First-principles data

compound, symmetry, system, theory, remark, result, expt.
AgMg2, -, "slab model of the (001) surface, thickness ~10 Å, Li replacing the outermost Mg atoms", r²SCAN, -, work function 2.66 eV, -
AgSe (110) surface, "F-43m, #216", 10.3 Å thin film, GGA-PBEsol, -, mean nearest-neighbour (NN) spacing 2.508 Å; height difference between the highest and lowest nuclei in the film 8.675 Å; minimum interatomic distance 2.496 Å, -
copper(II) selenide (CuSe), "Pmmn, #59", "atomically thin sheet, number of layers: 1", r2SCAN+rVV10, -, work function 5.10 eV, -
CsCl-type LiAg, Pm-3m, "(110) surface, 9.0 Å film", DFT-LDA, -, work function 3.73 eV, -
MoTi3Si2C6 (100) surface, "C2, #5", 14.5 Å thin film, r²SCAN, -, work function 3.85 eV, -
lanthanum niobate (LaNbO4), "I4_1/a, #88", -, GGA-PBE, -, atomic volume 14.5 Å^3/atom, LaNbO4 (C2/c): volume = 13.85 Å³/atom (diffraction)
gold (Au), -, "slab model of the (111) surface, thickness ~7 Å, Pd replacing the outermost Au atoms", MS2, -, work function 5.19 eV, -
Zn3InGaO6, R3m, "Sn substituting for In, 1 in 4", GGA-PBEsol, -, calculated largest Eg near the Fermi energy 0.734 eV; calculated energy of the lowest unoccupied state relative to the highest occupied state 0.000 eV, "Zn3InGaO6 (amorphous): optical gap = 2.95 eV (298 K, nominal target composition, film Zn content differs, Tauc plot)"
potassium lutetium tetrafluoride (KLuF4), "R-3m, #166", "(11-20) surface plane, 5.9 Å thin film", GGA-PBEsol, -, surface energy σ 0.34 J m-2, -
ordered Ge0.3Si0.7, "P1, #1", "point defect Sb_Ge (site 3 of 3), substitution level 1/9", r²SCAN, -, a 3.904 Å; b-axis length 5.528 Å; c lattice constant 10.33 Å; avg. dopant–NN distance (4 neighbors) 2.587 Å; volumetric strain based on volume per atom 1.293 %, -
wurtzite aluminum antimonide, -, -, PBE0@PBE, -, calculated E_gap 2.26 eV, "AlSb (zincblende, F-43m): band gap = 1.63 eV"
Si2CGe (11-20) surface, "P3m1, #156", 6.9 Å thin film, r²SCAN, -, calculated lowest direct bandgap 0.350 eV, -
Mg4ZnO5, C2/m, "(100) surface, 17.2 Å film", GGA-PBE, -, CBM depth below vacuum 3.75 eV, -
ZrSnGe2Si2N8, "Pm, #6", "neutral point defect Zr_Si (site 2 of 2), periodic cell with 28 atoms", PBE0@PBE, -, calculated largest Eg near the Fermi energy 3.662 eV; calculated energy of the lowest unoccupied state relative to the highest occupied state 3.662 eV, -
Cd3Pb3SeS2Te3, "Cm, #8", -, GGA-PBE, -, average distance from Se to its 6 nearest neighbors 3.009 Å; average distance from S to its 6 nearest neighbors 2.935 Å, -
CrNbGe (10-10) surface, "P-62m, #189", 11.6 Å thin film, r²SCAN, doubtful: it includes the strain energy of another functional's geometry, surface energy σ 2.59 J m-2, -